DFT results

## SnF2 (tin difluoride) [P4_12_12], (001) slab, 10.6 Å thin film
PBE results
electron affinity: 2.32 eV

## galena (lead monosulfide) [Fm-3m], (001) slab, 11.8 Å thin film
LDA results
electron affinity: 3.54 eV
measured: PbS (Fm-3m): electron affinity = 4.6 eV (300 K)

## rhombohedral germanium(II) telluride (11-20), 6.3 Å thin film
MS2 results
electron affinity: 4.43 eV
measured: GeTe (R3m): electron affinity = 4.2 eV (2e+20 carriers per cm³, from Al-Al2O3-GeTe junction, tunnelling)

## Al2CO (aluminium monoxycarbide) [P-6m2], (11-20) slab, 5.2 Å thin film
HSEsol results
electron affinity: 2.75 eV

## FePdSi2 [P21], (001) surface, 4.7 Å film
optB86b-vdW results
remark: doubtful
electron affinity: 4.77 eV

## CdSiNSb (11-20) [P3m1], 9.8 Å thin film
HSE06 results
electron affinity: 3.70 eV

## InAl2P3 [I-4m2], (100) surface, 7.9 Å film
rVV10 results
electron affinity: 4.32 eV

## InGaSSe, Te atom occupying a Se lattice site in a sheet, site fraction 1/9
HSEsol results
remark: doubtful
electron affinity: 4.48 eV

## Rb2S (dirubidium sulfide) [Pnma], (010) slab, 10.1 Å thin film
PBE0@PBE results
electron affinity: 0.85 eV

## Cs2PdF6 (110) [Fm-3m], 9.5 Å thin film
PBE results
electron affinity: 5.08 eV

## titanium(IV) oxide(B) [C2/m], (110) slab, 7.1 Å thin film
RPBE results
electron affinity: 4.25 eV
measured: TiO2 (phase not stated): electron affinity = 4.8 eV (single crystal, (110) face, derived from measured work function minus bulk Fermi level depth, UPS and conductivity)

## LiNbS3 (11-20) [R3c], 6.3 Å thin film
PBEsol results
electron affinity: 5.01 eV

## NaHFCl (11-20) [R3m], 10.2 Å thin film
r²SCAN results
electron affinity: 1.62 eV

## ZrO2 (zirconium(IV) oxide), (100) film, approximately 9 Å thick, with Sn on the outermost Zr sites
PBE results
electron affinity: 5.28 eV

## GaAlP2 [P3m1], (11-20) surface, 11.5 Å film
HSE06@PBE results
electron affinity: 3.75 eV

## cuprite (red copper oxide), (111) slab, 7.4 Å thin film
HSE06 results
electron affinity: 3.91 eV
measured: Cu2O (cuprite, Pn-3m): electron affinity = 3.2 eV

## AlN [F-43m], (110) surface, 4.6 Å film
r²SCAN results
electron affinity: 3.24 eV
measured: AlN (phase not stated): electron affinity = 1.9 eV (clean surface, approximate)

## Sb2SeTe2 [R3m], sheet, 1L nanosheet
r2SCAN+rVV10 results
remark: doubtful
electron affinity: 4.03 eV

## SnSi2Ge3 (100) [I-4m2], 6.1 Å slab, dangling bonds saturated with H
optB86b-vdW results
electron affinity: 3.56 eV

## ordered MgS0.5Se0.5 (11-20) [P3m1], 4.1 Å thin film
PBE+D3(BJ) results
electron affinity: 3.21 eV

## CaCl2 (calcium dichloride) [Fm-3m], (110) slab, 11.7 Å thin film
rev-vdW-DF2 results
electron affinity: 2.02 eV

## β-tritin tetranitride (0001), 8.6 Å thin film
r2SCAN+rVV10 results
electron affinity: 5.66 eV

## 6R-plumbous iodide [R-3m], sheet, 1L nanosheet
r2SCAN+D3(BJ) results
electron affinity: 3.60 eV

## InGaPAs [P3m1], (11-20) surface, 8.3 Å film
PBE results
electron affinity: 3.89 eV

## ZrSnN2Cl2, sheet
LAK results
electron affinity: 5.36 eV

## zinc-blende ZnTe (110), 10.9 Å thin film
PBE results
electron affinity: 3.58 eV
measured: ZnTe (F-43m): electron affinity = 3.5 eV (300 K)

## In2O2ClBr [Pmm2], sheet, 2-layer-thick film
PBE+D3 results
remark: doubtful
electron affinity: 5.33 eV

## zinc-blende GaP [F-43m], (110) surface, 9.7 Å film
WC results
electron affinity: 4.31 eV
measured: electron affinity = 3.45 eV (single crystal, (110) face, cleaved surface, approximate preliminary value, photoemission)

## α-aluminum(III) oxide (10-11) [R-3c], 4.0 Å thin film
r2SCAN+D3(BJ) results
electron affinity: 3.13 eV
measured: Al2O3 (phase not stated): electron affinity = 1.35 eV

## Na2Te (disodium telluride), (110) film, ~8 Å thick
PBE+D3(BJ) results
electron affinity: 2.71 eV

## In2AlP2As (100) [Imm2], 8.3 Å thin film
PBE results
electron affinity: 3.89 eV

## BiTaO4 (bismuth orthotantalate) [I4_1/amd], (110) slab, 8.0 Å thin film
revPBE results
electron affinity: 4.17 eV